Computed values

## AuCa2 (Cmce)
rMS-RPBEl results
mean atomic volume: 36 A^3/atom

## MoZr2HfN4 (P3m1)
rev-vdW-DF2 results
mean atomic volume: 11 A^3/atom

## AlAuTi (F-43m)
PBEsol0 results
mean atomic volume: 18 A^3/atom

## InMgLiO3 (Imm2)
r2SCAN results
mean atomic volume: 10 A^3/atom

## Bi2Mg2Ca (P-3m1)
LDA results
mean atomic volume: 29 A^3/atom
observed: volume = 29.57 Å³/atom (173 K, diffraction)

## In3N2As (I-4m2)
SG4 results
mean atomic volume: 19 A^3/atom

## Ga2PdLi (Fm-3m)
PBEsol results
mean atomic volume: 14 A^3/atom
observed: volume = 13.87 Å³/atom (diffraction)

## Mg5CdO6 (P-6m2)
SevenNet-0 (machine-learned potential) results
mean atomic volume: 12 A^3/atom

## germanium ditelluride (GeTe2) (P-3m1)
r2SCAN results
mean atomic volume: 28 A^3/atom

## BiInCdTe (R3m)
LDA results
mean atomic volume: 35 A^3/atom

## Ta2ZrB (C2/m)
PET-MAD-S 1.6 (machine-learned potential) results
mean atomic volume: 17 A^3/atom

## Mg4PtCu (I422)
r2SCAN+D3(BJ)-ATM+SOC results
mean atomic volume: 18 A^3/atom

## NaGeP (R3m)
PBEsol results
mean atomic volume: 21 A^3/atom

## Pd3NiNb4Ta4 (I4mm)
AM05 results
mean atomic volume: 16 A^3/atom

## Cu7Ni (Fm-3m)
r2SCAN+rVV10 results
mean atomic volume: 11 A^3/atom

## Cs2AgBiBr6 (Fm-3m), at 4 GPa
PET-OMAD-S (machine-learned potential) results
mean atomic volume: 31 A^3/atom

## AlSc3N4 (C2/m), biaxial ε_∥ = +0.75%, (001) plane
r2SCAN results
mean atomic volume: 11 A^3/atom

## LaAg2Pt3 (Cmmm)
HSEsol results
mean atomic volume: 19 A^3/atom

## ramsdellite titanium dioxide, external pressure of 10 GPa
r2SCAN results
mean atomic volume: 10 A^3/atom
observed: TiO2 (Pnma) at ambient pressure: volume = 11.43 Å³/atom (diffraction)

## bismuth telluride (Bi2Te3) (C2/m)
MACE-MPA-0+D3(BJ) (machine-learned potential) results
mean atomic volume: 35 A^3/atom
observed: Bi2Te3 (R-3m): volume = 33.95 Å³/atom (diffraction)

## GeSi2 (Imma), external pressure of 6 GPa
rMS-RPBEl results
mean atomic volume: 20 A^3/atom

## SnCu2S2Te (Imm2), external pressure of 12 GPa
LDA results
mean atomic volume: 19 A^3/atom

## IrLiRb2O6 (Fm-3m)
SevenNet-0 (machine-learned potential) results
mean atomic volume: 14 A^3/atom

## dreyerite (bismuth vanadate)
HSE06 results
mean atomic volume: 14 A^3/atom
observed: volume = 14.63 Å³/atom (diffraction)

## CuRh2MgB (P4/mmm)
r2SCAN results
mean atomic volume: 13 A^3/atom

## Au10InSn (C2/m)
r2SCAN+SOC results
mean atomic volume: 18 A^3/atom

## Zn2PdNb (P4/mmm)
r2SCAN results
mean atomic volume: 15 A^3/atom

## In2SnTeO8 (Cmmm), at 6 GPa
HSE06 results
mean atomic volume: 12 A^3/atom

## Hg3CdTe4 (I-42m), external pressure of 1 GPa
PBEsol results
mean atomic volume: 34 A^3/atom

## iodine monobromide (IBr) (P21/c), external pressure of 2 GPa
r2SCAN+D3(BJ) results
remark: doubtful: it relaxed to a cell whose proportions differ from the given one's by over 8%
mean atomic volume: 33 A^3/atom

## WZ indium phosphide
optB88-vdW results
mean atomic volume: 27 A^3/atom
observed: InP (F-43m): volume = 25.41 Å³/atom (diffraction)

## NiLuAs (P63/mmc)
OFR2 results
mean atomic volume: 17 A^3/atom